Simulation summary

Task: estimate the r2SCAN result for InScAl$_2$N$_4$ [P3m1] (at 9 GPa) (remark: without LO-TO splitting).
Answer: highest optical phonon frequency at Γ 817 cm-1

Q: What does SevenNet-l3i5 (machine-learned potential) give for Cu2AuIn [F-43m] (at 4 GPa) (remark: without LO-TO splitting)?
A: The highest optical phonon frequency at Γ is 151 cm-1.

Task: estimate the SevenNet-0+D3(BJ) (machine-learned potential) result for InGaAlN$_3$ [Cc] (remark: without LO-TO splitting).
Answer: highest optical phonon frequency at Γ 695 cm-1

Task: estimate the r2SCAN+D3(BJ)-ATM result for cubic rubidium selenide (+2.4% biaxial strain in the (110) plane) (remark: without LO-TO splitting).
Answer: highest optical phonon frequency at Γ 103 cm-1

Task: estimate the PBE result for wurtzite zinc sulfide [P6$_3$mc] (-2.4% biaxial strain in the (0001) plane) (remark: without LO-TO splitting).
Answer: highest optical phonon frequency at Γ 330 cm-1
When unstrained ZnS (F-43m) is measured, the highest zone-centre phonon is 278 cm⁻¹ (at 16 K, by Raman scattering).

Task: estimate the PBEsol result for TaSiC2 [P3m1] (remark: without LO-TO splitting).
Answer: highest optical phonon frequency at Γ 783 cm-1

Q: What does PET-OMat-S (machine-learned potential) give for ZrSn$_2$N$_4$ [Pm] (remark: without LO-TO splitting)?
A: The highest optical phonon frequency at Γ is 767 cm-1.

Task: estimate the EAM (force field) result for CoNiCu [P3m1] (remark: without LO-TO splitting).
Answer: highest optical phonon frequency at Γ 271 cm-1

Q: What does SevenNet-l3i5 (machine-learned potential) give for Sn2AgAsBr2 [#187] (remark: without LO-TO splitting)?
A: The highest optical phonon frequency at Γ is 144 cm-1.

Task: estimate the SevenNet-0 (machine-learned potential) result for In$_2$AlAs$_2$Sb [P3m1] (at 2 GPa) (remark: without LO-TO splitting).
Answer: highest optical phonon frequency at Γ 311 cm-1

Q: What does RPBE give for Cu3Au-type PdCu$_3$ (remark: without LO-TO splitting)?
A: The highest optical phonon frequency at Γ is 222 cm-1.

Task: estimate the PBE+D3 result for magnesium germanium nitride [R3m] (remark: without LO-TO splitting).
Answer: highest optical phonon frequency at Γ 785 cm-1

Q: What does PBE give for CdHgZnS3 [P3m1] (-2% biaxial strain in the (0001) plane) (remark: without LO-TO splitting)?
A: The highest optical phonon frequency at Γ is 314 cm-1.

Task: estimate the r2SCAN result for Ca$_4$PBiO [I4mm] (on the lattice of Ca4AsBiO) (remark: without LO-TO splitting).
Answer: highest optical phonon frequency at Γ 362 cm-1

Q: What does PBEsol give for InGaAlP3 [P3m1] (remark: without LO-TO splitting)?
A: The highest optical phonon frequency at Γ is 435 cm-1.

Task: estimate the PBE result for chalcopyrite copper aluminum ditelluride (-1.2% uniaxial strain along [110]) (remark: without LO-TO splitting).
Answer: highest optical phonon frequency at Γ 310 cm-1